{"formula": "ordered CdS₀.₇₅Se₀.₂₅", "sg": "Pm", "xc": "HSE06+D3(BJ)-ATM", "calculated Eg (direct) [eV]": 1.833}
{"formula": "zinc-blende cadmium oxide", "case": "ε_biax = -2% in the (110) plane", "xc": "DFT (PBEsol)", "average volume per atom [Å^3/atom]": 16.1, "measured": "unstrained CdO (Fm-3m): volume 12.95 Å³/atom (diffraction)"}
{"formula": "alpha-MoSi2", "sg": "I4/mmm", "xc": "DFT (PBE)", "ρ_calc [g/cm3]": 6.210, "average distance from each atom to its closest neighbor [angstrom]": 2.603, "lattice constant a [angstrom]": 3.215, "lattice parameter c [angstrom]": 7.868, "average distance from the Mo site to its 10 nearest neighbors [angstrom]": 2.622, "measured": "density 6.2 g/cm³ (ceramic, true density), a = 3.203, c = 7.855 Å (MoSi2 type)"}
{"formula": "SiGe7", "sg": "Pmm2", "case": "-0.5% biaxial strain in the (001) plane", "xc": "DFT (PBE)", "lattice constant a [angstrom]": 4.019, "unit cell dimension b [angstrom]": 13.24, "lattice parameter c [angstrom]": 7.001, "ρ_calc [g/cm3]": 4.783, "average distance from each atom to its closest neighbor [angstrom]": 2.457, "shortest bond length from Si to its first coordination sphere [angstrom]": 2.392}
{"formula": "ordered HfS₀.₅Se₁.₅", "sg": "P3m1", "xc": "rev-vdW-DF2", "average volume per atom [Å^3/atom]": 24.1}
{"formula": "ScAuNAs", "sg": "R3m", "case": "at p = 3 GPa", "xc": "DFT (PBEsol)", "lattice constant a [angstrom]": 3.567, "lattice parameter c [angstrom]": 19.59, "ρ_calc [g/cm3]": 7.632, "average distance from each atom to its closest neighbor [angstrom]": 2.142, "first-shell ⟨d⟩ at the Sc site [angstrom]": 1.965}
{"formula": "ReFePt2", "sg": "Pmmm", "xc": "DFT (PBEsol)", "remark": "not the ground state", "average DOS within approximately ±0.4 eV of the Fermi level [states/eV per atom]": 1.078, "max. atomic spin moment ms [Bohr magnetons]": 2.664}
{"formula": "FeGaO₂I₂", "case": "two-dimensional structure", "xc": "PBE+U", "remark": "doubtful", "E_vac − E_CBM [eV]": 4.38}
{"formula": "Cu₂ScGaO₄", "sg": "P3̄m1", "xc": "MACE-MPA-0 (machine-learned potential)", "elastic stiffness coefficient c44 [GPa]": 25.55, "ν_VRH": 0.344, "aggregate compressional wave velocity VP [km/s]": 6.119, "vt (polycrystal) [km/s]": 2.984, "Debye temperature ΘD from the average sound velocity [K]": 430.9}
{"formula": "BaSb₂", "sg": "P2₁/m", "case": "ε_biax = +3% in the (001) plane", "xc": "DFT (r2SCAN)", "average volume per atom [Å^3/atom]": 37.1}
{"formula": "wurtzite cadmium sulfide", "case": "ε_biax = -2.4% in the (0001) plane", "xc": "GW (G₀W₀@PBE)", "calculated Eg (direct) [eV]": 1.768, "measured": "unstrained CdS (wurtzite, P63mc): band gap 2.53 eV (300 K)"}
{"formula": "moschelite (mercurous iodide)", "xc": "DFT-LDA", "average volume per atom [Å^3/atom]": 32.1, "measured": "volume 35.39 Å³/atom (diffraction)"}
{"formula": "VMoSe₂", "sg": "P3̄m1", "xc": "DFT (PBEsol)", "remark": "doubtful: it includes the strain energy of another functional's geometry", "ΔHf [eV/atom]": -0.30}
{"formula": "TaTiCN", "sg": "R3m", "xc": "WC", "average DOS within approximately ±0.2 eV of the Fermi level [states/eV per atom]": 0.328, "mean Fermi speed [10⁵ m/s]": 6.804}
{"formula": "O3-NaRhO₂", "xc": "DFT (PBEsol)", "effective mass of electrons [m_e]": 0.84}
{"formula": "Ni₃PtSi₄", "sg": "Pm", "case": "uniaxial strain ε = +2.4% along [001]", "xc": "PET-OMAD-S (machine-learned potential)", "strain-induced change in total energy [meV per atom]": 3.025, "uniaxial normal stress (compression negative) [GPa]": 3.243}
{"formula": "LaYLu2O6", "sg": "Pm", "xc": "hybrid DFT (HSE06)", "calculated VBM–CBM gap [eV]": 5.06}
{"formula": "CuGaSTe", "sg": "I212121", "case": "-2.4% biaxial strain in the (010) plane, other dimensions held", "xc": "DFT (PBE)", "effective mass of electrons [m_e]": 0.07}
{"formula": "Cu₂NiIn", "sg": "F4̄3m", "xc": "PET-OMat-S (machine-learned potential)", "elastic stiffness coefficient c11 [GPa]": 126.1, "elastic stiffness coefficient c12 [GPa]": 128.7, "elastic stiffness coefficient c44 [GPa]": 65.40}
{"formula": "ordered Ir₂Ge₀.₅Si₀.₅", "sg": "P6̄m2", "case": "at p = 6 GPa", "xc": "DFT (r2SCAN)", "average DOS within approximately ±0.2 eV of the Fermi level [states/eV per atom]": 0.446}
{"formula": "Y2AuAgSb4", "sg": "P-4m2", "xc": "vdW-DF-cx+U", "average DOS within approximately ±0.2 eV of the Fermi level [states/eV per atom]": 0.293}
{"formula": "YAgO₂", "sg": "P6̄m2", "case": "initial space group P6̄m2", "xc": "MACE-MPA-0 (machine-learned potential)", "average volume per atom [Å^3/atom]": 16.3}
{"formula": "Heusler Ru₂TiSn", "xc": "DFT-LDA", "average DOS within approximately ±0.2 eV of the Fermi level [states/eV per atom]": 0.125}
{"formula": "AlTlS₂", "sg": "P6₃/mmc", "xc": "DFT (r2SCAN)", "ρ_calc [g/cm3]": 5.920, "average distance from each atom to its closest neighbor [angstrom]": 2.630, "lattice constant a [angstrom]": 3.576, "lattice parameter c [angstrom]": 14.97, "average distance from the Al site to its 6 nearest neighbors [angstrom]": 2.440}
{"formula": "β-tridymite SiO2", "sg": "P63/mmc", "xc": "GW (G₀W₀@PBE)", "calculated Eg (direct) [eV]": 8.502, "measured": "SiO2 (P42/mnm): optical gap 8.75 eV (single crystal, 290 K, optical absorption threshold)"}
{"formula": "Fe₂Co₂PdNi₃", "sg": "Pmm2", "case": "ε_biax = +1% in the (001) plane", "xc": "DFT (PBEsol)", "average volume per atom [Å^3/atom]": 11.3}
{"formula": "SrCaTi₂O₆", "sg": "P4/mmm", "xc": "hybrid DFT (HSE06)", "calculated VBM–CBM gap [eV]": 3.31}
{"formula": "Hf2WVO8", "sg": "C2/m", "case": "-1% biaxial strain in the (001) plane", "xc": "DFT (PBE)", "largest W–ligand distance in the first coordination shell [angstrom]": 2.001, "out-of-plane strain normal to (001) [%]": 1.223}
{"formula": "HfFeCoNi", "sg": "Pmm2", "xc": "MACE-MPA-0 (machine-learned potential)", "remark": "without LO-TO splitting", "top zone-centre optical mode [1/cm]": 205}
{"formula": "ZrTi₅N₆", "sg": "C2/m", "case": "ε_biax = -2% in the (001) plane", "xc": "DFT (r2SCAN)", "average DOS within approximately ±0.4 eV of the Fermi level [states/eV per atom]": 0.400, "strain-induced change in total energy [meV per atom]": 14.30, "mean in-plane stress σ∥ (positive = tensile) [GPa]": -11.59}
{"formula": "KHfPBr₂", "sg": "P6̄m2", "xc": "DFT (PBEsol)", "incompressibility [GPa]": 41}
{"formula": "hafnium silicate", "sg": "F4̄3m", "xc": "GW (G₀W₀@PBE)", "calculated VBM–CBM gap [eV]": 7.06, "measured": "HfSiO4 (amorphous): band gap 6.0 eV"}